Computed values

We ran r²SCAN on cubic AgCu4Sm (space group No. 216) and found that its bulk modulus K is 116 GPa.

We ran GGA-PBEsol on orthorhombic Ge3Li2Sr2 (space group No. 63) and found that its shear modulus is 29 GPa and its E is 70 GPa.

When MgGeAs2 (space group I-42d) is calculated with r²SCAN, the ρ is 4.16 g/cm³, the ΔE vs. competing phases is 8 meV atom⁻¹ and the cohesive energy Ec is 3.19 eV per atom.

When tetragonal mercury indium selenide (space group No. 82) is calculated with r²SCAN, the high-frequency dielectric constant ε∞ is 7.70.

When trigonal AuBa6Rh2 (space group No. 162) is calculated with r²SCAN, the shear modulus is 8 GPa and the E is 22 GPa.

We ran r2SCAN+rVV10 on orthorhombic Nb2O14S3 (space group No. 33) and found that its bulk modulus K is 46 GPa.

We ran HSE06 on tetragonal Ba2S6Th (space group No. 137) and found that its calculated Eg^dir is 2.33 eV. In experiments on it, the band gap is 2.46 eV (optical measurement).

When tetragonal ordered In0.5Al0.5Sb (space group No. 115) is calculated with r2SCAN's bands fitted to HSE06's (with spin-orbit coupling), the HSE06+SOC band gap of the bands used is 0.96 eV.

We ran r²SCAN on Cu2HgSnSeS3 (space group Cm) and found that its phonon mean-free-path at a normalised accumulated thermal conductivity of 0.5 at 300 K (Peierls–Boltzmann equation, r²SCAN) is 70.6 nm and its four-phonon contribution to the total scattering rate of heat-carrying phonons at 300 K (BTE, r2SCAN) is 27.6 %.

When tetragonal DyPd12Th3 (space group No. 123) is calculated with r2SCAN, for the best-conducting or the mean polarisation, the lowest plasmon energy (best-conducting or mean polarization) is 0.69 eV.

When monoclinic strontium metaniobate (space group No. 15) is calculated with DD-r2SCANH with spin-orbit coupling, the calculated band gap is 5.3 eV. Experiment gives SrNb2O6 (P21/c) a band gap of 4.18 eV (powder, UV-vis diffuse reflectance absorption edge).

When NaCl-type barium polonide is calculated with r²SCAN, the a-axis lattice thermal conductivity at 300 K (r2SCAN, phonon BTE) is 5.60 W/mK, the lattice thermal cond. κ_latt ∥ b (T = 300 K, r2SCAN, Boltzmann eq.) is 5.60 W/mK, the c-axis phonon thermal conductivity κph at T = 300 K (Boltzmann transport equation, r²SCAN meta-GGA) is 5.60 W/mK, the phonon mean-free-path at a normalised accumulated thermal conductivity of 0.5 at 300 K (Peierls–Boltzmann equation, r²SCAN) is 31.2 nm, the isotopically pure average lattice thermal conductivity at 300 K (r2SCAN, BTE) is 5.61 W/mK and the four-phonon contribution to the total scattering rate of heat-carrying phonons at 300 K (BTE, r2SCAN) is 18.6 %.

When orthorhombic GeS2Se2Sr2 (space group No. 40) is calculated with r2SCAN+rVV10, the net spin moment is 0.0 Bohr magnetons per atom.

We ran an optimally tuned hybrid on monoclinic MgO6Tb2Ti (space group No. 14) (remark: 4f levels left out) and found that its calculated band gap is 5.7 eV.

We ran a photodiode's simulation (drift-diffusion, with HSE06's gap and AMSET on r2SCAN's bands) on orthorhombic ordered Sc0.5Al0.5N (space group No. 33) and found that its quantum efficiency under 248 nm illumination is 100 %.

When tetragonal rubidium germanide (space group No. 142) is calculated with phonons at Γ and the response to a field (r2SCAN), the relative permittivity εr (static, AMSET input) is 10.9 and the effective PO phonon energy ħω_PO is 12 meV.